CsPt3Ga4 (space group P4/mmm) was studied in r²SCAN+rVV10, where its net spin moment equals 0.0 μ_B/atom.

MgV2O6 (space group P-1) was studied in r²SCAN+U, where its modulus of elasticity in shear equals 10 GPa and its E equals 27 GPa.

Within r²SCAN, a Ti3Co4Be7Si(0001) slab (space group R-3m) is found to have a surface formation energy of 2.2 J m⁻².

Within r²SCAN, an YNi3B2(10-12) slab (space group P6/mmm) (nonmagnetic calculation) is found to have a surface formation energy of 1.8 J m⁻².

Within a hybrid's calculation of manganese's light (HSE06 ΔSCF on r²SCAN+U's structure, scaled to measurement), AgMgPS4 (space group Pna21) is found to have a photon energy of Mn(II) emission of 1.78 eV.

Rb2Na3Lu5O10 (space group R-3m) was studied in HSE06, where its calculated band-gap energy equals 5.2 eV.

Within r²SCAN+rVV10, CsNiAl2Si (space group P4/nmm) is found to have a formation energy from the elements of -0.3 eV/atom.

KSrPaZrO6 (space group P21) was studied in r²SCAN, where its K0 equals 130 GPa.